When tetragonal BiLa (P4/mmm, No. 123) (under an applied pressure of 3 GPa) is calculated with DFT-HSE06, the mean density of states in a window of roughly ±0.2 eV centred on EF is 0.453 states/eV per atom. We ran MACE-MPA-0 (machine-learned potential) on orthorhombic NiPtCo6 (Pmm2, No. 25) and found that its formation energy from the elements is 0.0 eV per atom. When monoclinic Pd7V3 (C2/m, No. 12) (alternating spin-up and spin-down (010) planes) is calculated with DFT (LDA), the mean density of states in a window of roughly ±0.4 eV centred on EF is 1.209 states/eV per atom and the largest local magnetic moment (spin contribution) is 1.246 μB. We ran DFT-r2SCAN on hexagonal Al2Ag3Sr (P6/mmm, No. 191) and found that its incompressibility is 73 GPa. We ran DFT-r2SCAN on Hf2ReRh (P4/mmm) (on the lattice of Hf2MnRh) and found that its θD from the mean sound velocity is 339.8 K. When trigonal Hg2MgSTe2 (P3m1, No. 156) is calculated with PET-MAD-S 1.6 (machine-learned potential), the Hill-averaged shear modulus GH is 14.19 GPa, the VRH Young's modulus is 38.41 GPa, the C11 is 65.30 GPa, the C12 is 33.08 GPa, the C13 is 29.82 GPa and the C33 is 76.04 GPa. When hexagonal ZnZr2C (P63/mmc, No. 194) is calculated with DFT-r2SCAN, the cell volume per atom is 17 Å³ per atom. We ran EAM (force field) on monoclinic PdNi2Co4Fe (Pm, No. 6) and found that its cell volume per atom is 12 Å³ per atom. When rhombohedral ordered HgSe0.75Te0.25 (R3m, No. 160) (+2% (0001) biaxial strain) is calculated with DFT-HSE06, the calculated band-gap energy is 0.0 eV. When rocksalt YN (Fm-3m, No. 225) (-0.5% (111) biaxial strain) is calculated with GW (G₀W₀@r²SCAN), the calculated band-gap energy is 0.8 eV. When unstrained YN (Fm-3m) is measured, the band gap is 1.5 eV. When Ca3WO6 (P21/c) (at 1.5 GPa) is calculated with DFT-HSE06, the cell volume per atom is 13 Å³ per atom. As measured, Ca3WO6 (P21/c) at ambient pressure has a volume of 12.91 Å³/atom (diffraction). When rhombohedral PbCdSSe (R3m, No. 160) is calculated with DFT (LDA), the formation energy from the elements is -0.4 eV per atom. We ran rev-vdW-DF2 on trigonal SnTiHfS6 (P3m1, No. 156) and found that its cell volume per atom is 21 Å³ per atom. We ran DFT (LDA) on a 2D sheet of ordered BiSbS0.5Te2.5 and found that its valence band maximum below the vacuum level is 5.2 eV. When tetragonal Sn2Ag2Ca (I4/mmm, No. 139) is calculated with DFT-PBEsol, the calculated band-gap energy is 0.0 eV. When monoclinic MoWNbSe6 (Cm, No. 8) (-3% (010) biaxial strain) is calculated with HSE12, the calculated band-gap energy is 0.0 eV. We ran DFT-PBEsol on rhombohedral HgNi2AgSc4 (R-3m, No. 166) and found that its formation energy from the elements is -0.4 eV per atom. We ran CHGNet 0.3.0 (machine-learned potential) on rhombohedral double perovskite TaBiBa2O6 (under +1.2% shear between [1-100] and [0001]) and found that its E_strained − E_unstrained is -0.159 meV per atom and its shear stress is 0.197 GPa. We ran MACE-MPA-0 (machine-learned potential) on monoclinic MoCrV8 (C2/m, No. 12) and found that its formation energy from the elements is 0.0 eV per atom. We ran DFT-PBEsol on hexagonal AuLa (P63/mmc, No. 194) (in the LaPt lattice) and found that its mean density of states in a window of roughly ±0.2 eV centred on EF is 1.231 states/eV per atom and its mean Fermi speed is 3.039 10⁵ m/s. When tetragonal AuCs2H5 (I4mm, No. 107) (-1% (001) biaxial strain) is calculated with MS2, the cell volume per atom is 23 Å³ per atom. We ran DFT-r2SCAN on hexagonal LaSH (P-6m2, No. 187) (under an applied pressure of 12 GPa) and found that its cell volume per atom is 16 Å³ per atom. When orthorhombic GaCdTiMg (Pmmm, No. 47) (-0.5% (010) biaxial strain) is calculated with LDA+SOC, the mean density of states in a window of roughly ±0.2 eV centred on EF is 0.487 states/eV per atom and the mean Fermi speed is 4.161 10⁵ m/s. We ran DFT-PBEsol on tetragonal GaTa8P3 (P422, No. 89) and found that its mean density of states in a window of roughly ±0.4 eV centred on EF is 0.564 states/eV per atom.